DFT results

At the transition-state theory on r2SCAN+rVV10 level, tricarbonyl(trimethylenemethane)ruthenium adsorbed on a full inhibitor layer of acetic acid (bound by AcOH → C2H3O2* + ½ H2; 7.6 per nm²) on bare Ru(0001) (1.57 nm² cell, gas at 10 Pa) (remark: not checked against measurements; with estimated vibrations) shows a base-10 logarithm of the equilibrium fractional coverage of the intact adsorbate at 250 °C, without reactions of -10.7.

At the rev-vdW-DF2 level, hcp hafnium (P6₃/mmc) shows a volume of 22.0 Å3/atom. Measurements on it find a volume of 22.35 Å³/atom (diffraction).

At the LC-ωPBE + transition-state theory with a kT/h prefactor level, the •Si≡Si3 defect near the Al₂O₃/Si(001) interface (0.9 Å into the Si from interface 1, the upper (001) face of Si against Al2O3, total charge 0, reaction: Si• + NH3 → Si-NH2 + H) (remark: one path at one site in one model; the bonds that change differ from those named; the released atom ends up bonded, not free; not checked against measurements) shows a decadic logarithm of the forward rate constant in 1/s, corrected for zero-point energy, at 125 °C of -7.5 and a decadic logarithm of the forward rate constant in 1/s, corrected for zero-point energy, at 400 °C of 1.1.

At the r2SCAN+rVV10 level, tin-doped ZrO₂, monoclinic P21/c polymorph, 12.5% cation-site doping (zero stress, one Zr₂₈Sn₄O₆₄ special quasirandom structure (SQS)) (remark: not checked against measurements) shows a one third of the trace of the optical dielectric tensor of 4.83.

According to r2SCAN on r2SCAN+rVV10 geometries, Zr_Ti substitutional defect at the 180° DW on (100) in tetragonal PbTiO₃ (pseudomorphic to SrTiO₃, q = 0, defect coordinates (0.5, 0.5, 0.5) referred to the non-polar parent structure, defect coverage of one per 65 Å² of wall) (remark: not checked against measurements) has a trapping energy of the defect at the domain wall, positive if attractive of 0.078 eV and an abs(E_domain 1 − E_domain 2) of the defect of 0.001 eV.

According to PBE0-D3(BJ)//ωB97X-D3(BJ), the gas-phase dissociative electron attachment e⁻ + TaCl2(NMe2) → TaCl2 + NMe2⁻ (remark: not checked against measurements; a ground state's spin is unsure) has a thermochemical threshold at 0 K of 3.48 eV.

At the CCSD(T)//ωB97X-D3(BJ) level, the gas-phase dissociative ionization e⁻ + BMe2I → BMeI + CH3⁺ + 2 e⁻ (remark: not checked against measurements) shows a thermochemical threshold at 0 K of 14.20 eV.

According to ωB97M-V//r2SCAN+rVV10, the reaction SiCl2(g) → SiCl2* (addition to dangling bonds; the Si atom bridges the two sites) at two bonded surface atoms (bare Si and bare C) on otherwise H-covered 4H-SiC(11-20) (1.07 nm² cell) (remark: not checked against measurements) has a reaction energy ΔE, separated reactants → product of -2.02 eV.

According to r2SCAN + spin-orbit coupling + Boltzmann transport with a constant mean free path, Y6Pt13Ga4 (Im-3m) (r2SCAN structure) (remark: the same calculation in r2SCAN missed its lab check; the mean Hall coefficient's sign depends on the scattering that is assumed) has a 295 K Hall concentration (unsigned, from the mean Hall coefficient) of 3.46 ×10²² cm⁻³ and a Hall mobility μ_H at 295 K per nanometer of mean free path of 0.511 cm2/V·s.

At the r2SCAN-D4/SMD//B3LYP-D4 level, the aqueous cleavage of the Hf-O bond of Hf(OH)3-OTi(OH)3 (a cluster model of doped or mixed HfO2) by HF2⁻ (3 additional explicit waters, etchant concentration 1 mol/L, via initial coordination of the entering group to the metal) (remark: this method missed its lab check; another path, with a much lower barrier, may be taken instead; the metal has fewer neighbors than in many solids, so may react far more easily than its film; the metal may hold too few waters; ωB97M-V's barriers on metals are below measured ones; forms with a further bridge, which can be much lower, were left out) shows an effective activation Gibbs energy at 25 °C (maximum rise above the lowest preceding minimum, reactants included) of 63.5 kJ mol⁻¹ and a per-bond log10 TST rate (rate in s⁻¹) for 1 M etchant at T = 25 °C of 1.7.

According to a collision-limit estimate on CCSD(T)//PBE0-D3(BJ), the gas-phase reaction B(SMe)3 → B(SMe)2 + SMe (remark: not checked against measurements) has a maximum possible log10 k∞ at 200 °C, k∞ in s⁻¹ of -25.3, a maximum possible log10 k∞ at 300 °C, k∞ in s⁻¹ of -17.4 and a maximum possible log10 k∞ at 400 °C, k∞ in s⁻¹ of -11.9.

At the HSE06 on r2SCAN geometries level, an O atom (bonded to 2 Ga and 2 Zn at 1.85 to 2.13 Å) in amorphous InGaZnO4 of low density (5.24 g/cm³) (defect-free, quenched sample 4) (remark: such values missed their lab check; a learned potential made the glass) shows a ¹⁷O quadrupole coupling constant (C_Q) of 3.33 MHz.

At the rev-vdW-DF2//r2SCAN+rVV10 level, N₂H₄ on chlorinated monoclinic HfO₂(1̄11) with 2.3 singly coordinated (terminal) and 6.9 bridging Cl per nm² (coverage 0.76 × 10¹⁴ cm⁻², molecular state) (remark: not checked against measurements) shows an adsorption energy E_ads (negative = exothermic) of -0.67 eV.

At the ωB97M-V//ωB97X-D3(BJ) level, the gas-phase dissociation Rh(O2CH)3⁺ → Rh(O2CH)2 + O2CH⁺ (rearranged) (remark: not checked against measurements; far from the other functionals) shows an E_diss at 0 K of 0.63 eV.

According to r2SCAN+rVV10, the etch step (*N)SiF3 + HF(g) + NH3(g) → *NH + NH3(g) + SiF4(g) (HF breaking the last Si-N back bond, with NH3 as the proton's relay; once the site has reacted with 2 HF) on β-Si₃N₄(0001) with 6.0 × 10¹⁴ OH/cm² and 6.0 × 10¹⁴ NH/cm² (cell area 1.50 nm²) (remark: this method missed its lab check on barriers; a lower adsorbed state, with the proton already passed, may exist; a proton is already shared or passed in the adsorbed state; the surface is metastable, as it has a lower form) has a ΔE‡ relative to the adsorbed reactants of 1.18 eV.

At the PBE0-D3(BJ)//ωB97X-D3(BJ) level, gaseous SiH2Br (name: bromosilyl radical) shows an IE_ad of 7.88 eV.